DFT results

formula, symmetry, system, functional, remark, result, lab value
thallium trichlorostannate, #2, "Bi_{Sn}, 1-in-6 replacement", DD-PBE0, doubtful, computed largest energy gap near the Fermi level 2.009 eV, -
ZrV₃C₄(112̄0) surface, #166, thickness t = 4.5 Å, r2SCAN, -, surface energy σ 3.14 J/m2, -
Rh₂Ni(101̄0) surface, #164, thickness t = 4.6 Å, PBEsol, -, density of states within about 0.2 eV of the Fermi energy 1.914 states/eV per atom; spin polarisation near the Fermi level -18.47 %; maximum site-projected spin moment 0.677 μB, -
nickel monoxide, #166, -, HSE06, -, computed largest energy gap near the Fermi level 4.632 eV; computed occupied-unoccupied gap 4.632 eV; maximum site-projected spin moment 1.688 μB, "band gap = 4.0 eV (powder, O K-edge x-ray emission and absorption), ordered moment = 2 μB (rhombohedral, for Ni, neutron diffraction)"
RbSn₂Br₅, #140, -, SevenNet-0+D3(BJ) (machine-learned potential), -, enthalpy of formation -1.32 eV/atom, -
ordered W₀.₅Mo₀.₅Si(110) surface, #99, thickness t = 8.9 Å, r2SCAN, -, density of states within about 0.2 eV of the Fermi energy 0.449 states/eV per atom, -
Y2TeS, P63/mmc, -, TM, -, density of states within about 0.4 eV of the Fermi energy 0.334 states/eV per atom, -
GaAl₄P₄As(010) surface, #8, thickness t = 3.9 Å, TM, doubtful: it includes the strain energy of another functional's geometry, surface energy σ 0.80 J/m2, -
GdPdBi(110) surface, #216, thickness t = 11.8 Å, MACE-MPA-0 (machine-learned potential), -, surface energy σ 0.95 J/m2, -
Sc₈As₃Te₄S, #166, -, r²SCAN+SOC, -, density of states within about 0.4 eV of the Fermi energy 0.472 states/eV per atom, -
Cs₅AuBr₄(100) surface, #139, thickness t = 10.2 Å, HSE06, -, "computed direct gap E_g,dir 3.335 eV", -
ordered HfSe₁.₇₅Te₀.₂₅, #156, "v_{Se}× (site 7 of 7), 36-atom supercell", r²SCAN+D3(BJ), -, average outward relaxation of the first-neighbor shell around the defect 0.341 Å; maximum change in position of a host atom 0.364 Å, -
CaIr₂B₂(010) surface, #70, thickness t = 4.6 Å, r²SCAN+SOC, -, surface energy σ 1.91 J/m2, -
ilmenite-type MgSnO3, R-3, -, HSE06+BSE, -, index of refraction n at a wavelength of 589 nm accounting for electron-hole attraction 2.020, -
Sn₆CuAg₅, #148, -, r2SCAN, -, enthalpy of formation 0.09 eV/atom, -
Ti₃Mo₃Al₂(101̄0) surface, #155, thickness t = 10.2 Å, TM, -, density of states within about 0.2 eV of the Fermi energy 1.043 states/eV per atom, -